* alpha-tin monotelluride: r2SCAN+rVV10 dν/dP of the highest-wavenumber mode -15.8 cm-1/GPa, Grüneisen parameter of the highest-frequency mode -9.20, min. Grüneisen γ (modes ≥ 50 cm-1) -9.2, bulk modulus B 36 GPa [observed: SnTe (rock-salt, Fm-3m): bulk modulus = 42 GPa]
* Cd2Si2AsP3 (C2): r²SCAN dν/dP of the highest-wavenumber mode 8.9 cm-1/GPa, Grüneisen parameter of the highest-frequency mode 1.49, min. Grüneisen γ (modes ≥ 50 cm-1) -1.3, bulk modulus B 79 GPa
* PbV2O6 (lead(II) metavanadate) (C2/m): r2SCAN+rVV10 dν/dP of the highest-wavenumber mode 2.1 cm-1/GPa, Grüneisen parameter of the highest-frequency mode 0.08, min. Grüneisen γ (modes ≥ 50 cm-1) -0.12, bulk modulus B 36 GPa [observed: PbV2O6 (Pnma): bulk modulus = 86.1 GPa (synchrotron powder X-ray diffraction under pressure in neon)]
* perovskite BaZrS3 (Pnma): r2SCAN+rVV10 dν/dP of the highest-wavenumber mode 6.8 cm-1/GPa, Grüneisen parameter of the highest-frequency mode 1.24, min. Grüneisen γ (modes ≥ 50 cm-1) 0.8, bulk modulus B 78 GPa
* manganese titanium oxide Mn2Ti3O8 (C2/m): r2SCAN+U dν/dP of the highest-wavenumber mode 3.9 cm-1/GPa, Grüneisen parameter of the highest-frequency mode 0.85, min. Grüneisen γ (modes ≥ 50 cm-1) 0.4, bulk modulus B 152 GPa
* yttrium nickel germanide YNiGe2 (Cmcm): r²SCAN dν/dP of the highest-wavenumber mode 5.0 cm-1/GPa, Grüneisen parameter of the highest-frequency mode 1.89, min. Grüneisen γ (modes ≥ 50 cm-1) 0.8, bulk modulus B 108 GPa
* ordered W0.5Mo0.5Se2 (P-3m1): r2SCAN+rVV10 dν/dP of the highest-wavenumber mode 2.1 cm-1/GPa, Grüneisen parameter of the highest-frequency mode 0.23, min. Grüneisen γ (modes ≥ 50 cm-1) 0.2, bulk modulus B 39 GPa
* scandium indium sulfide ScInS2 (R3m): r²SCAN dν/dP of the highest-wavenumber mode 4.4 cm-1/GPa, Grüneisen parameter of the highest-frequency mode 0.63, bulk modulus B 44 GPa
* Sr2Ta2O7 (C2/m): r²SCAN dν/dP of the highest-wavenumber mode 7.1 cm-1/GPa, Grüneisen parameter of the highest-frequency mode 0.70, min. Grüneisen γ (modes ≥ 50 cm-1) -4.9, bulk modulus B 88 GPa
* ordered TiGe0.75Si0.25 (P2_1/m): r²SCAN dν/dP of the highest-wavenumber mode 4.6 cm-1/GPa, Grüneisen parameter of the highest-frequency mode 1.65, min. Grüneisen γ (modes ≥ 50 cm-1) 1.3, bulk modulus B 140 GPa
* intermetallic Mg3Au (P6_3/mmc): r²SCAN dν/dP of the highest-wavenumber mode 7.2 cm-1/GPa, Grüneisen parameter of the highest-frequency mode 1.56, min. Grüneisen γ (modes ≥ 50 cm-1) 0.2, bulk modulus B 64 GPa
* silver cobalt fluoride AgCoF5 (C2/c): r2SCAN+U dν/dP of the highest-wavenumber mode 3.3 cm-1/GPa, Grüneisen parameter of the highest-frequency mode 0.19, min. Grüneisen γ (modes ≥ 50 cm-1) -1.8, bulk modulus B 32 GPa
* strontium niobium vanadium oxide SrNb2V2O11 (Cm): r²SCAN dν/dP of the highest-wavenumber mode 4.0 cm-1/GPa, Grüneisen parameter of the highest-frequency mode 0.29, bulk modulus B 74 GPa
* ytterbium cobalt germanide YbCoGe2 (Cmcm): r²SCAN dν/dP of the highest-wavenumber mode 4.9 cm-1/GPa, Grüneisen parameter of the highest-frequency mode 1.56, min. Grüneisen γ (modes ≥ 50 cm-1) 0.9, bulk modulus B 99 GPa
* GdTa3O9 (P21/m): r²SCAN dν/dP of the highest-wavenumber mode 2.2 cm-1/GPa, Grüneisen parameter of the highest-frequency mode 0.34, min. Grüneisen γ (modes ≥ 50 cm-1) 0.0, bulk modulus B 147 GPa
* Sr2SiS4 (P2_1/m): r²SCAN dν/dP of the highest-wavenumber mode 5.3 cm-1/GPa, Grüneisen parameter of the highest-frequency mode 0.37, min. Grüneisen γ (modes ≥ 50 cm-1) 0.21, bulk modulus B 38 GPa
* silver zinc aluminum telluride AgZn2AlTe4 (I-42m): r2SCAN+rVV10 dν/dP of the highest-wavenumber mode 8.1 cm-1/GPa, Grüneisen parameter of the highest-frequency mode 1.32, min. Grüneisen γ (modes ≥ 50 cm-1) -0.6, bulk modulus B 51 GPa
* X2-scandium monosilicate: r²SCAN dν/dP of the highest-wavenumber mode 5.1 cm-1/GPa, Grüneisen parameter of the highest-frequency mode 0.63, bulk modulus B 126 GPa
* CaTiN2 (Pmmn): r²SCAN dν/dP of the highest-wavenumber mode 5.0 cm-1/GPa, Grüneisen parameter of the highest-frequency mode 0.71, min. Grüneisen γ (modes ≥ 50 cm-1) -2.93, bulk modulus B 121 GPa
* intermetallic HfFe4Al8 (I4/mmm): r²SCAN dν/dP of the highest-wavenumber mode 5.0 cm-1/GPa, Grüneisen parameter of the highest-frequency mode 1.52, min. Grüneisen γ (modes ≥ 50 cm-1) 0.82, bulk modulus B 131 GPa
* PtSbS (P2_13): r²SCAN dν/dP of the highest-wavenumber mode 2.6 cm-1/GPa, Grüneisen parameter of the highest-frequency mode 1.01, min. Grüneisen γ (modes ≥ 50 cm-1) -0.1, bulk modulus B 110 GPa
* neodymium palladium sulfide NdPd3S4 (Pm-3n): r²SCAN dν/dP of the highest-wavenumber mode 5.1 cm-1/GPa, Grüneisen parameter of the highest-frequency mode 1.64, min. Grüneisen γ (modes ≥ 50 cm-1) -1.1, bulk modulus B 112 GPa
* MgCd4Te5 (I-4m2): r2SCAN+rVV10 dν/dP of the highest-wavenumber mode 7.5 cm-1/GPa, Grüneisen parameter of the highest-frequency mode 1.15, min. Grüneisen γ (modes ≥ 50 cm-1) 1.15, bulk modulus B 42 GPa
* barium calcium indium oxide BaCa2In6O12 (P-6): r²SCAN dν/dP of the highest-wavenumber mode 6.0 cm-1/GPa, Grüneisen parameter of the highest-frequency mode 1.48, min. Grüneisen γ (modes ≥ 50 cm-1) 0.3, bulk modulus B 149 GPa